Calculated properties

| Crystal | Symmetry | System | Functional | Remark | Result | experiment |
|---|---|---|---|---|---|---|
| O₆Pb₂SnZr | Pmm2, orthorhombic | - | GGA-PBEsol | - | density 8.506 g/cm³; mean nearest-neighbour distance 2.126 Å; length of lattice vector a 4.106 Å; b 8.169 Å; c 4.192 Å; average Sn-site bond length (5 nearest neighbors) 2.044 Å | - |
| Re₃S₄TaTe₄ | R3m, rhombohedral | - | r²SCAN | - | density 8.535 g/cm³; mean nearest-neighbour distance 2.498 Å; length of lattice vector a 7.099 Å; c 18.43 Å; average Ta-site bond length (3 nearest neighbors) 2.362 Å | - |
| trigonal Bi₂Mg₃ | - | - | GGA-PBEsol | - | density 5.918 g/cm³; mean nearest-neighbour distance 2.957 Å; length of lattice vector a 4.662 Å; c 7.317 Å; average Bi-site bond length (7 nearest neighbors) 3.019 Å | density 5.945 g/cm³ (298 K), a = 4.653, c = 7.39 Å (trigonal A-type rare earth oxide structure, powder XRD) |
| Pb2RuTaO6 | P4/mmm | - | GGA-PBEsol | - | density 10.32 g/cm³; mean nearest-neighbour distance 2.121 Å; length of lattice vector a 4.003 Å; c 7.957 Å; average Pb-site bond length (12 nearest neighbors) 2.832 Å | - |
| ordered Ga₀.₅Al₀.₅P | P3m1, trigonal | - | GGA-PBE | - | density 3.156 g/cm³; mean nearest-neighbour distance 2.382 Å; length of lattice vector a 3.884 Å; c 25.55 Å; average P-site bond length (4 nearest neighbors) 2.384 Å | - |
| CdSb₂V | R3m, rhombohedral | - | GGA-PBEsol | - | density 6.433 g/cm³; mean nearest-neighbour distance 2.692 Å; length of lattice vector a 4.433 Å; c 18.51 Å; average V-site bond length (7 nearest neighbors) 2.971 Å | - |
| GeHgN₂ | P-6m2, hexagonal | - | PBE+D3(BJ) | - | density 7.708 g/cm³; mean nearest-neighbour distance 2.028 Å; length of lattice vector a 3.513 Å; c 6.071 Å; average Ge-site bond length (3 nearest neighbors) 2.028 Å | - |
| B2 CoAl | Pm-3m | - | GGA-PBE | - | density 6.155 g/cm³; mean nearest-neighbour distance 2.469 Å; length of lattice vector a 2.851 Å; average Al-site bond length (8 nearest neighbors) 2.469 Å | density 6.07 g/cm³ (pycnometric), a = 2.86 Å |
| NbO₈Sn₂Zr | P-4m2, tetragonal | - | GGA-PBEsol | - | density 6.777 g/cm³; mean nearest-neighbour distance 2.042 Å; length of lattice vector a 3.563 Å; c 10.61 Å; average Sn-site bond length (4 nearest neighbors) 2.066 Å | - |
| cubic GaMn₃ | Fm-3m, cubic | -1% biaxial strain in the (001) plane | GGA-PBE | not the ground state | density 8.210 g/cm³; mean nearest-neighbour distance 2.489 Å; minimum first-shell coordination distance d_min of Mn 2.489 Å; longest Mn bond length in the first coordination shell 2.489 Å; ε_⊥ (normal to the (001) plane) 1.733 % | unstrained GaMn3 (tetragonal, I4/mmm): density 7184 kg/m³ (300 K, from X-ray cell) |
| O₇ScSi₂Y | C2, monoclinic | - | GGA-PBE | - | density 3.654 g/cm³; mean nearest-neighbour distance 1.741 Å; length of lattice vector a 6.750 Å; b 8.776 Å; c 4.735 Å; lattice angle β of the conventional cell 101.9 degrees | - |
| Mg₅O₆Sn | C2/m, monoclinic | - | GGA-PBE | - | density 4.276 g/cm³; mean nearest-neighbour distance 2.133 Å; length of lattice vector a 16.43 Å; b 3.086 Å; c 5.459 Å; lattice angle β of the conventional cell 109.3 degrees | - |
| wurtzite AlSb | - | - | GGA-PBE | - | density 4.083 g/cm³; mean nearest-neighbour distance 2.696 Å; length of lattice vector a 4.394 Å; c 7.235 Å; average Sb-site bond length (4 nearest neighbors) 2.698 Å | AlSb (F-43m): density 4.18 g/cm³ (solid at its melting point) |
| fcc In | - | - | GGA-PBE | - | density 6.916 g/cm³; mean nearest-neighbour distance 3.391 Å; length of lattice vector a 4.795 Å; average In-site bond length (12 nearest neighbors) 3.391 Å | In (face-centred tetragonal, I4/mmm): density 7.3 g/cm³ (293 K) |
| ordered In₀.₅Ga₀.₅Sb₀.₅As₀.₅ | R3m, rhombohedral | - | GGA-PBE | - | density 5.304 g/cm³; mean nearest-neighbour distance 2.590 Å; length of lattice vector a 4.388 Å; c 21.47 Å; average Sb-site bond length (4 nearest neighbors) 2.734 Å | - |
| MoSe₆Sn₃Te₂ | Pm, monoclinic | - | rev-vdW-DF2 | - | density 6.246 g/cm³; mean nearest-neighbour distance 2.696 Å; length of lattice vector a 6.913 Å; b 3.754 Å; c 12.31 Å; lattice angle β of the conventional cell 100.6 degrees | - |